{"formula": "B2 RuAl", "case": "Si_Al, 1 out of 16", "xc": "r2SCAN", "a-axis length [Å]": 2.977, "average bond length at the dopant site (8 nearest neighbors) [Å]": 2.527, "relative change in volume per atom [%]": -0.550}
{"formula": "TiNb2CN2", "sg": "I4mm", "case": "neutral N vacancy (next to 2 Nb and 4 Ti), 30-atom cell", "xc": "PBE", "density of states N(E) averaged over approximately EF ± 0.4 eV [states/eV per atom]": 0.407}
{"formula": "SnGeS2Se2", "sg": "C2/m", "case": "neutral Se vacancy, 36-atom cell, from the pure elements", "xc": "r2SCAN+D3(BJ)", "ΔEf [eV]": 1.56}
{"formula": "zinc-blende CdSe", "sg": "F-43m", "xc": "vdW-DF-cx", "theoretical band gap [eV]": 0.65, "measured": "band gap = 1.7 eV (zincblende, 300 K)"}
{"formula": "hcp La", "sg": "P63/mmc", "xc": "PBEsol", "density of states N(E) averaged over approximately EF ± 0.4 eV [states/eV per atom]": 1.752, "maximum zone-centre phonon frequency ω_max of the modelled cell [1/cm]": 79.57}
{"formula": "Fe", "sg": "Fm-3m", "case": "(001) facet, 15.4 Å slab", "xc": "EAM (force field)", "surface energy σ [J m⁻²]": 1.49, "measured": "Fe (δ, Im-3m): mean surface energy = 1.91 J/m² (at melting point, in argon, zero creep)"}
{"formula": "NiSe", "sg": "R3m", "case": "neutral Se-on-Ni antisite, 30-atom cell", "xc": "PBEsol", "average outward displacement of the defect's nearest neighbors [Å]": 0.142, "maximum displacement of a host atom from its unrelaxed position [Å]": 0.245}
{"formula": "FeCo₃PdNi₃", "sg": "P4mm", "xc": "PBE", "a-axis length [Å]": 3.612, "density [g/cm3]": 9.188, "mean NN distance [Å]": 2.509, "average bond length from Pd to its 12 closest atoms [Å]": 2.570}
{"formula": "HfNi₂Si₂", "sg": "I4/mmm", "case": "Ga_Si, 1 out of 10", "xc": "LDA", "density of states N(E) averaged over approximately EF ± 0.4 eV [states/eV per atom]": 0.555}
{"formula": "1H-CaAlSi", "case": "(11-20) facet, 16.8 Å slab", "xc": "r2SCAN", "remark": "doubtful: it includes the strain energy of another functional's geometry", "surface energy σ [J m⁻²]": 1.07}
{"formula": "VMoN₂", "sg": "P6₃/mmc", "case": "(11-20) facet, 6.9 Å slab", "xc": "PBE", "density of states N(E) averaged over approximately EF ± 0.2 eV [states/eV per atom]": 0.594}
{"formula": "Mg2CdZnO4", "sg": "R-3m", "case": "(11-20) surface, 6.1 Å film", "xc": "PBE+D3(BJ)", "electron affinity χ [eV]": 4.21}
{"formula": "ordered In₂S₁.₅Te₁.₅", "sg": "Cm", "case": "free-standing 2D crystal, 2 layers thick", "xc": "PBE+D3(BJ)", "remark": "doubtful", "ionization potential [eV]": 5.32}
{"formula": "BaTaS3", "sg": "P63/mmc", "xc": "r2SCAN", "remark": "doubtful", "density of states N(E) averaged over approximately EF ± 0.4 eV [states/eV per atom]": 0.233}
{"formula": "CoAgAl₂", "sg": "P4/mmm", "xc": "PET-OMat-S (machine-learned potential)", "elastic stiffness constant C44 [GPa]": 61.72}
{"formula": "chalcopyrite CdSnAs2", "sg": "I-42d", "case": "Al substituting for Cd, 25% Al", "xc": "r2SCAN", "a-axis length [Å]": 6.112, "lattice parameter c [Å]": 12.03, "average bond length at the dopant site (4 nearest neighbors) [Å]": 2.481, "relative change in volume per atom [%]": -1.134}
{"formula": "ordered Ga₀.₅Al₀.₅P", "sg": "Pm", "case": "Vac_Ga× (site 3 of 3), supercell size: 24 atoms, reference: pure elements", "xc": "SevenNet-0+D3(BJ) (machine-learned potential)", "ΔEf [eV]": 3.02}
{"formula": "BN", "sg": "F-43m", "case": "(110) facet, 5.1 Å slab", "xc": "PBE0@PBE", "electron affinity χ [eV]": 3.06, "measured": "BN (cubic, F-43m): electron affinity = -0.3 eV"}
{"formula": "Li2GaPTe", "sg": "P4/mmm", "xc": "PBE", "density of states N(E) averaged over approximately EF ± 0.2 eV [states/eV per atom]": 0.262}
{"formula": "TiC", "case": "(001) film, about 9 Å thick, with Hf for the outermost Ti", "xc": "PBE", "density of states N(E) averaged over approximately EF ± 0.2 eV [states/eV per atom]": 0.189}
{"formula": "ordered GaTe₀.₅Se₀.₅", "case": "free-standing 2D crystal", "xc": "HSE06", "remark": "doubtful", "ionization potential [eV]": 5.86}
{"formula": "NbWS₄", "sg": "P-6m2", "case": "Vac_S× (next to 3 W), supercell size: 24 atoms, reference: pure elements", "xc": "LDA", "remark": "doubtful: it includes the strain energy of another functional's geometry", "ΔEf [eV]": 4.12}
{"formula": "Sn₂PtS₄Se₂", "sg": "P-3m1", "case": "P_S (next to 3 Sn), 1 out of 16", "xc": "r2SCAN+rVV10", "remark": "doubtful: it includes the strain energy of another functional's geometry", "substitutional energy [eV]": 2.10}
{"formula": "FeB-type HfSi", "sg": "Pnma", "case": "(100) surface, 10.2 Å film", "xc": "LDA", "remark": "doubtful: the k-mesh, or the interpolation on it, may be too coarse", "density of states N(E) averaged over approximately EF ± 0.2 eV [states/eV per atom]": 0.468}
{"formula": "MgHg₂S₃", "sg": "P3m1", "xc": "WC", "remark": "doubtful: it includes the strain energy of another functional's geometry", "formation energy [eV/atom]": -0.61}
{"formula": "CdCu₂", "sg": "I4/mmm", "case": "(110) facet, 8.7 Å slab", "xc": "PBE", "vacuum work function [eV]": 4.51}
{"formula": "Fe₂PtPd", "sg": "Pmmm", "xc": "PET-OMat-S (machine-learned potential)", "atomic volume [A^3/atom]": 13.1}
{"formula": "Pb₃S₂Se", "sg": "P-3m1", "case": "(11-20) facet, 8.4 Å slab", "xc": "HSE06", "electron affinity χ [eV]": 3.17}
{"formula": "alpha-quartz GeO₂", "case": "(0001) facet, 11.4 Å slab", "xc": "r2SCAN", "ionization potential [eV]": 8.70}
{"formula": "SnPtS₂Se₂", "case": "free-standing 2D crystal", "xc": "HSEsol", "theoretical band gap [eV]": 1.53}
{"formula": "A7 P", "sg": "R-3m", "xc": "LDA", "density of states N(E) averaged over approximately EF ± 0.4 eV [states/eV per atom]": 0.227, "Hill-averaged Poisson ratio": 0.104, "measured": "P (white, I-43m): Poisson's ratio = 0.335"}
{"formula": "LaTaO₄", "sg": "I-4m2", "xc": "MACE-MPA-0 (machine-learned potential)", "atomic volume [A^3/atom]": 16.4, "measured": "LaTaO4 (Cmc21): volume = 13.63 Å³/atom (diffraction)"}